Computed values

Calculations on NASICON-type RbTi<sub>2</sub>(PO<sub>4</sub>)<sub>3</sub> with BEEF-vdW yield a volume of 13.6 Å³ per atom. As measured, it has a volume of 12.97 Å³/atom (295 K, diffraction).

With revTPSS, we obtain for CsIO3 in R3m a volume of 20.8 Å³ per atom. Experimentally, CsIO3 (R3m) has a volume of 20.37 Å³/atom (296 K, diffraction).

Calculations on rutile SnO<sub>2</sub> with MS2 yield a volume of 12.3 Å³ per atom. Measurements on it find a volume of 11.92 Å³/atom (diffraction).

Calculations on wurtzite ZnO with r²SCAN+D3 yield a volume of 11.7 Å³ per atom. In experiments on ZnO (P63mc), the volume is 11.90 Å³/atom (298 K, diffraction).

With vdW-DF2, we obtain for Sc<sub>5</sub>Sn<sub>3</sub> in P6<sub>3</sub>/mcm a volume of 24.8 Å³ per atom. When it is measured, the volume is 22.85 Å³/atom (diffraction).

Calculations on Sc<sub>2</sub>Co in I4/mcm with AM05 yield a volume of 17.9 Å³ per atom. When Sc2Co (I4/mcm) is measured, the volume is 19.04 Å³/atom (diffraction).

With LAK, we obtain for CuFeSe<sub>2</sub> in P-42m a volume of 23.0 Å³ per atom. In the lab, CuFeSe2 (P-42c) shows a volume of 21.12 Å³/atom (diffraction).

Calculations on C15 LaIr<sub>2</sub> with PET-OMat (a learned potential that was trained on PBE), at its own relaxed structure and not DFT's yield a volume of 19.3 Å³ per atom. Experiment gives it a volume of 18.92 Å³/atom (diffraction).

Calculations on TiBe12 in I4/mmm with GGA-PBEsol yield a volume of 8.5 Å³ per atom.

With revPBE+D3, we obtain for zinc-blende AlP a volume of 19.9 Å³ per atom.

Calculations on chalcopyrite CdGeP<sub>2</sub> with rVV10 yield a volume of 23.4 Å³ per atom. In the lab, it shows a volume of 22.15 Å³/atom (diffraction).

Calculations on AgAsSe<sub>2</sub> in R-3m with r²SCAN0 yield a volume of 21.4 Å³ per atom. In the lab, it shows a volume of 22.54 Å³/atom (diffraction).

With GGA-PBEsol, we obtain for orthorhombic I in Cmce a volume of 39.7 Å³ per atom. When it is measured, the volume is 42.63 Å³/atom (diffraction).

Calculations on ilmenite NaBiO<sub>3</sub> in R-3 with vdW-DF2 yield a volume of 15.5 Å³ per atom. In the lab, it shows a volume of 14.30 Å³/atom (diffraction).

Calculations on CrCl<sub>2</sub> in Pnnm with DFT-LDA yield a volume of 19.2 Å³ per atom. As measured, it has a volume of 23.00 Å³/atom (diffraction).

With GGA-PBE, we obtain for SrO2 in I4/mmm a volume of 14.4 Å³ per atom. Experiment gives it a volume of 13.76 Å³/atom (diffraction).

With r2SCAN meta-GGA, we obtain for scheelite-type EuWO<sub>4</sub> a volume of 14.2 Å³ per atom.

Calculations on AgPd(IO<sub>3</sub>)<sub>3</sub> in P-1 with BLYP (remark: it relaxed far from the starting structure) yield a volume of 19.5 Å³ per atom. In experiments on it, the volume is 15.61 Å³/atom (173 K, diffraction).

With B3LYP, we obtain for BaGa<sub>4</sub>Se<sub>7</sub> in Pc a volume of 29.1 Å³ per atom. In the lab, it shows a volume of 26.01 Å³/atom (93 K, diffraction).

With rev-vdW-DF2, we obtain for MoSi2-type Hf<sub>2</sub>Cu a volume of 18.4 Å³ per atom. When Hf2Cu (I4/mmm) is measured, the volume is 18.64 Å³/atom (diffraction).

With B3LYP, we obtain for cubic BaSnO3 in Pm-3m a volume of 14.5 Å³ per atom. Measurements on it find a volume of 13.87 Å³/atom (diffraction).

Calculations on Heusler Co<sub>2</sub>FeGa with rev-vdW-DF2 yield a volume of 11.5 Å³ per atom. In the lab, Co2FeGa (Fm-3m) shows a volume of 11.80 Å³/atom (diffraction).

With vdW-DF-cx, we obtain for orthorhombic SiP in Cmc2<sub>1</sub> a volume of 20.1 Å³ per atom. Experimentally, it has a volume of 20.64 Å³/atom (293 K, diffraction).

With GGA-PBEsol, we obtain for Cs<sub>2</sub>AgBiCl<sub>6</sub> double perovskite a volume of 30.4 Å³ per atom. Experimentally, it has a volume of 31.43 Å³/atom (293 K, diffraction).